First-principles data

Task: estimate the GGA-PBEsol result for NbFeSb (space group #216).
Answer: Poisson's ratio (Voigt–Reuss–Hill average) 0.295, polycrystalline longitudinal sound velocity 5.843 km s⁻¹, polycrystalline transverse sound velocity 3.149 km s⁻¹ and elastic Debye temperature θ$_{D}$ 406.9 K
In experiments on it, the Debye temperature is 375 K (polycrystal, calorimetric, C/T vs T² fit below 11 K).

Task: estimate the GGA-PBEsol result for NbMo$_{2}$Pt (space group #131).
Answer: elastic stiffness c33 467.9 GPa, elastic stiffness c44 59.92 GPa, Poisson's ratio (Voigt–Reuss–Hill average) 0.338, polycrystalline longitudinal sound velocity 5.577 km s⁻¹, polycrystalline transverse sound velocity 2.757 km s⁻¹ and elastic Debye temperature θ$_{D}$ 367.6 K

Q: What does PET-OMAD-S (machine-learned potential) give for cubic BAs (space group F-43m) (remark: without LO-TO splitting)?
A: The ω$_{max}$(Γ) is 688 cm^-1.
As measured, it has a highest zone-centre phonon of 698 cm⁻¹ (zinc blende, single crystal, 294 K, Raman spectroscopy).

Q: What does PET-OMAD-S (machine-learned potential) give for Ba$_{3}$Al$_{3}$SiGe$_{2}$H$_{3}$ (space group #146)?
A: The incompressibility is 48 GPa.

Task: estimate the r²SCAN result for ZrTi3N2 (space group Amm2).
Answer: cell volume per atom 13.2 Å^3/atom

Q: What does spline MEAM (force field) give for Ta (space group Im-3m) (-0.5% biaxial strain in the (001) plane)?
A: The ΔE vs. the undeformed cell is 0.679 meV/atom and the average in-plane normal stress (+ tensile, − compressive) is -1.187 GPa.

Q: What does GGA-PBE give for CaF2 (space group Fm-3m) (at 4 GPa)?
A: The hole effective mass (harmonic mean over directions) is 1.874 m0.

Task: estimate the PET-MAD-S 1.6 (machine-learned potential) result for ordered Ta$_{0.5}$Nb$_{0.5}$Mo (space group #225).
Answer: min. optical phonon freq. at Γ (imag. as negative) 161.8 cm^-1

Q: What does GGA-PBEsol give for B1 CaS?
A: The cell volume per atom is 22.4 Å^3/atom.
Experimentally, it has a volume of 23.03 Å³/atom (diffraction).

Task: estimate the LDA result for BeZnSeTe (space group R3m) (+2% uniaxial strain along [0001]).
Answer: calculated band gap E$_{g}$ 1.31 eV

Q: What does GGA-PBEsol give for CaCd$_{2}$As$_{2}$ (space group #164) (remark: doubtful: the gap is so narrow that the bands may be inverted)?
A: The hole effective mass (harmonic mean over directions) is 0.067 m0.

Q: What does PBEsol+D3 give for cubic SrF$_{2}$?
A: The calculated minimum direct band gap is 7.000 eV.

Q: What does r²SCAN give for TaReMoP$_{3}$ (space group #174)?
A: The electronic density of states near the Fermi level (within about 0.2 eV) is 0.333 states/eV per atom.

Q: What does GGA-PBE give for zincblende ZnS (space group #216) (at a pressure of 7.5 GPa)?
A: The calculated minimum direct band gap is 2.407 eV.
As measured, ZnS (sphalerite, F-43m) at ambient pressure has a band gap of 3.6 eV.

Q: What does GGA-PBEsol give for BeTe (space group F-43m) (+0.75% biaxial strain in the (001) plane)?
A: The volumetric mass density is 5.089 g/cm³, the mean nearest-neighbour distance is 2.437 Å, the d$_{min}$(Te–first shell) is 2.437 Å, the maximum first-shell bond length around tellurium is 2.437 Å and the strain component in the direction normal to (001) is -0.612 %.
Measurements on unstrained BeTe (zincblende, F-43m) find a density of 5.09 g/cm³ (calculated density).

Q: What does GGA-PBEsol give for trigonal WTa2CN2 (space group P3m1, no. 156)?
A: The E$_{form}$ is -0.91 eV atom⁻¹.